- SrHfO3 in Cmcm, +3% biaxial strain in the (010) plane: DD-r2SCANH theoretical energy gap 6.40 eV [measured: unstrained SrHfO3 (cubic perovskite, Pm-3m): band gap = 6.1 eV]
- YAgS2 in C2: HSE06 theoretical energy gap 2.24 eV
- BaNi4O8 in R-3m: HSE06 (remark: doubtful) theoretical energy gap 1.35 eV
- fluorite cadmium fluoride, uniaxial strain ε = -2.25% along [111]: r2SCAN strain energy 1.631 meV/atom, longitudinal stress in uniaxial tension (+) or compression (−) -1.672 GPa
- calcium magnesium nitride in P-3m1, uniaxial strain ε = -1.5% along [0001]: PBEsol on HSE06 bands + SOC isotropically averaged electron mobility μe at 300 K 372.4 cm²/(V s), electron mobility along the stress direction at 300 K 431.1 cm²/(V s), average μe perpendicular to the stress direction at T = 300 K 343.1 cm²/(V s), μp at 300 K (isotropic average) 42.72 cm²/(V s), μp (∥ stress, 300 K) 89.23 cm²/(V s), average hole mobility perpendicular to the stress at 300 K 19.47 cm²/(V s)
- BaAu2Sn2 in I4/mmm: SOGGA formation enthalpy -0.61 eV per atom
- Fr2CdH4 in I4/mmm: r2SCAN (remark: doubtful: two programs disagree under PBEsol) lowest q = 0 optical phonon frequency ν_opt (minus sign if imaginary) -134.8 cm^-1
- BaBi in P-62m: r2SCAN (remark: without LO-TO splitting) highest phonon wavenumber at q = 0 (without LO–TO splitting) 116 cm^-1
- Ba6S5Te in C2/m, +6.75% shear strain between [001] and [010]: PBEsol lowest q = 0 optical phonon frequency ν_opt (minus sign if imaginary) 57.07 cm^-1, direction-averaged optical dielectric constant 5.282, directionally averaged long-wavelength refractive index 2.298
- ScFBrI in R3m: r2SCAN+D3(BJ) volume 23.2 Å3/atom
- KHfO3 in C2/m: vdW-DF-cx volume 14.1 Å3/atom
- TiCo2Ga in Fm-3m: r2SCAN volume 12.1 Å3/atom [measured: volume = 12.47 Å³/atom (diffraction)]
- Hf3Te in Pm-3m: MACE-MPA-0 (machine-learned potential) volume 21.3 Å3/atom
- Al3P2Sb in P3m1, uniaxial strain ε = -0.8% along [11-20]: mBEEF theoretical energy gap 0.68 eV
- Ru3Zn2Si in Cmmm: HSE06 theoretical energy gap 0.00 eV
- W2IrNi in Pmm2, uniaxial strain ε = +3% along [100]: BEEF-vdW density of states N(E) averaged over approximately EF ± 0.2 eV 0.677 states/eV per atom, Fermi velocity averaged over the Fermi surface 4.038 10⁵ m/s, longitudinal stress in uniaxial tension (+) or compression (−) 11.60 GPa
- CuAgAl2C2O2Cl8 in P1, +1.5% axial strain along [010] at fixed cross-section: rVV10 (remark: without LO-TO splitting) highest phonon wavenumber at q = 0 (without LO–TO splitting) 2110 cm^-1
- Ba2CdIn2O6 in C2/m: r2SCAN+D3(BJ)-ATM volume 17.4 Å3/atom
- In5GaAsPSb4 in Cm: HSE06 enthalpy of mixing ΔH_mix from the Cm end members In5GaAs2Sb4 and In5GaP2Sb4 -0.080 meV/atom
- Sc2SbSe in R-3m: r2SCAN ρ(300 K) 32.4 μΩ-cm
- dehydroxylated pyrophyllite (Al2Si4O11) in P-1: r2SCAN+D3(BJ) (remark: without LO-TO splitting) highest phonon wavenumber at q = 0 (without LO–TO splitting) 1141 cm^-1
- RbCdSbBr3Cl3 in P1: r2SCAN (remark: doubtful) hole conductivity effective mass (directional harmonic mean) 3.814 m0
- stannite-type Cu2FeGeSe4: PBEsol+DMFT largest paramagnetic-state d-shell local moment at long times 3.831 Bohr magnetons, max. d-shell μ_inst 3.876 Bohr magnetons
- LiAlTe2 in I4/mcm: SG4 (remark: without LO-TO splitting) highest phonon wavenumber at q = 0 (without LO–TO splitting) 335 cm^-1